| compound | space group | system | functional | remark | result | observed |
|---|---|---|---|---|---|---|
| potassium gold bromide KAuBr2 | P-3m1 | - | PBE | without LO-TO splitting | top optical phonon 132 cm-1 | - |
| Au-Cu compound AuCu3 | R-3m | - | EAM (force field) | - | volume 13.5 Å³/atom | AuCu3 (Pm-3m): volume 13.08 Å³/atom (diffraction) |
| titanium tantalum oxide TiTaO4 | I-4m2 | - | MACE-MPA-0 (machine-learned potential) | - | bulk modulus 124 GPa | - |
| t-zirconium(IV) oxide | - | ε = +2% along [100], all other strain components zero | PBEsol | - | static permittivity 123.2 | unstrained ZrO2 (tetragonal, P42/nmc): static permittivity 26 (ceramic, 298 K, at 100 kHz) |
| Ge2ZrHfO6 | Pmm2 | - | PBEsol | - | volume 13.6 Å³/atom | - |
| CoNi2Cu | P2/m | - | optB88-vdW | - | density of states within about 0.2 eV of the Fermi level 1.300 states/eV per atom; mean Fermi velocity 2.370 10⁵ m/s; spin polarisation near the Fermi level -71.42 %; largest spin moment on one atom 1.585 μB | - |
| lutetium bismuth gallium oxide LuBiGa2O6 | P-3m1 | - | PBE | doubtful: it includes the strain energy of another functional's geometry | energy of formation -2.14 eV/atom | - |
| potassium gold bromide KAu2Br3 | Cmcm | - | HSE06@PBE | - | theoretical band gap 3.49 eV | - |
| SiGe | F-43m | with the lattice vectors of SiSn | GFN1-xTB (tight binding) | - | bulk modulus 61 GPa | - |
| WMoV2O8 | Cmmm | - | LDA | - | energy of formation -2.56 eV/atom | - |
| lithium oxide LiO8 | C2/m | (001) plane strained biaxially by +1% | rev-vdW-DF2 | - | density of states within about 0.2 eV of the Fermi level 0.382 states/eV per atom; energy relative to the unstrained cell 0.697 meV/atom; mean in-plane stress, positive in tension 0.979 GPa | - |
| scandium indium oxide ScInO3 | R-3 | (0001) plane strained biaxially by +1%, remaining dimensions unchanged | PBEsol | - | lowest optical phonon at the zone centre (negative if imaginary) 124.5 cm⁻¹; mean electronic relative permittivity 4.468; long-wavelength refractive index (mean over directions) 2.114; birefringence (extraordinary less ordinary index) -0.168 | - |
| hafnium titanate | P-4m2 | - | PBEsol | doubtful: it includes the strain energy of another functional's geometry | energy of formation -3.20 eV/atom | HfTiO4 (orthorhombic alpha-PbO2 type, disordered, Pbcn): formation enthalpy -2034 kJ/mol (powder, 298 K, oxide-melt solution calorimetry with tabulated oxide enthalpies) |
| EuFeCo3C | P6/mmm | - | PBE+U | - | net moment 0.36 μB/atom | - |
| willemite-II Si3N4 | I-43d | +2.4% biaxial strain in the (111) plane, other dimensions held | GFN1-xTB (tight binding) | doubtful | hole mass (harmonic mean over directions) 2.447 m_e | - |
| cadmium zinc oxide CdZnO2 | P3m1 | (0001) plane strained biaxially by -2.25%, remaining dimensions unchanged | PBEsol | - | lowest optical phonon at the zone centre (negative if imaginary) 51.31 cm⁻¹ | - |